{"formula": "chromium(IV) oxide (CrO2)", "sg": "#60", "measured": "CrO2 (P42/mnm): bulk modulus 235 GPa (powder, high-pressure X-ray diffraction)", "xc": "r2SCAN+U", "B_0 [GPa]": 231}
{"formula": "arsenopyrite-type RhP2", "sg": "P21/c", "xc": "r2SCAN meta-GGA", "B_0 [GPa]": 181}
{"formula": "Cs4CoTiO6", "sg": "#38", "xc": "r2SCAN+U", "B_0 [GPa]": 36}
{"formula": "TaAu2", "sg": "#63", "xc": "r2SCAN+rVV10", "B_0 [GPa]": 210}